DFT results

| Crystal | Space group | Method | Spin moment of chromium [μB] | experimental value |
|---|---|---|---|---|
| ZnCr2Se4 | Fd-3m | r2SCANh | 2.97 | ordered moment 3 μB (for Cr, 4.2 K) |
| spinel mercury chromium sulfide | - | r2SCAN+D4 | 2.78 | ordered moment 2.7 μB (for Cr, 1.5 K, neutron powder diffraction) |
| zircon-type yttrium chromate(V) | - | BEEF-vdW | 0.78 | - |
| corundum-type chromia | - | PBE+D3 | 2.19 | ordered moment 2.76 μB (corundum, for Cr, extrapolated to 0 K) |